Calculated properties

According to LDA, FePdAl2 [Fm-3m] has a calculated band gap of 0.0 eV. At the r2SCAN+rVV10 level, F$_{8}$GeHf [C2/c] shows a density of 5.71 g/cm³, an energy above competing phases of 69 meV/atom and a cohesive energy of 5.06 eV/atom. According to r2SCAN+rVV10, Bi$_{3}$Cr$_{2}$ [Pm] has a largest atomic moment of 2.92 μB, a magnetisation of 0.00 T and a size of the spin polarisation at Fermi level of 3 %. At the r²SCAN level, the (201) surface of Ti3V2N5 [P2/c] shows a work function of 3.6 eV. According to r2SCAN+rVV10, BiO$_{6}$RhRu [P4mm] has a largest atomic moment of 0.84 μB, a magnetisation of 0.16 T, a size of the spin polarisation at Fermi level of 84 % and a lead of parallel spins over the best other order of 10 meV per magnetic atom. At the r2SCAN+rVV10 level, ordered In$_{0.25}$Ga$_{0.75}$Sb [I$\bar{4}$2m] shows a density of 5.63 g/cm³, an energy above competing phases of 8 meV/atom and a cohesive energy of 3.06 eV/atom. According to r²SCAN, N$_{6}$Ta$_{3}$Ti [Cm] has a volume of 12 Å³/atom. At the r2SCAN+rVV10 level, ScAg3GaBi3 [P63/mmc] shows a volume of 24 Å³/atom. At the r²SCAN level, Au$_{2}$TcTl$_{5}$ [P2$_{1}$/m] shows a density of 12.18 g/cm³, an energy above competing phases of 65 meV/atom, a cohesive energy of 2.92 eV/atom and a states at Fermi level of 0.47 per eV per atom. According to r²SCAN, CGaTa [Ama2] has a volume of 14 Å³/atom. At the r2SCAN+rVV10 level, Cu$_{2}$O$_{6}$Se [C2/m] shows a volume of 12 Å³/atom. According to r2SCAN+rVV10, LaO$_{6}$Sc$_{3}$ [Pcca] (ISPIN = 1) has a density of 4.64 g/cm³ and a cohesive energy of 7.18 eV/atom. According to r2SCAN+rVV10, S$_{5}$SnVY [P2$_{1}$/m] has a volume of 21 Å³/atom. According to r²SCAN, RhScSn$_{2}$ [Cmce] (ISPIN = 1) has a formation energy of -0.6 eV/atom. At the r2SCAN+rVV10 level, HfS$_{2}$Se$_{2}$Zr [P2/m] shows a magnetic moment of 0.0 μB/atom. According to r2SCAN+rVV10, the (001) surface of Cs8Pb3Sn2S4 [P1] has a surface energy of 0.2 J/m2. At the r²SCAN level, Li₂FeCuAs₂ [R3m] shows a volume of 16 Å³/atom. At the r²SCAN level, ordered W$_{4.75}$Mo$_{0.25}$Si [P4/mmm] shows a calculated band gap of 0.0 eV. At the r²SCAN level, ZrTiCr2As2 [Pmc21] shows a formation energy of -0.7 eV/atom. According to r2SCAN+rVV10, BaCo$_{4}$MgP$_{4}$ [P4/mmm] has a formation energy of -0.7 eV/atom. At the r²SCAN level, NbP [I4$_{1}$md] shows a bulk modulus of 195 GPa. Measurements on it find a bulk modulus of 207 GPa (synchrotron XRD in a diamond anvil cell). At the r²SCAN level, CrMg$_{6}$O$_{7}$ [C2/m] shows a magnetic moment of 0.0 μB/atom. At the r²SCAN level, Mo$_{2}$N$_{6}$W [P$\bar{6}$2m] shows a volume of 9 Å³/atom. According to HSE06, ZnTe [Im-3] has a calculated least direct gap of 2.10 eV and a calculated band gap with spin-orbit coupling of 1.91 eV. Experimentally, ZnTe (F-43m) has a band gap of 2.39 eV (2 K). Experimentally, ZnTe (cubic, F-43m) has a band gap of 2.26 eV (300 K).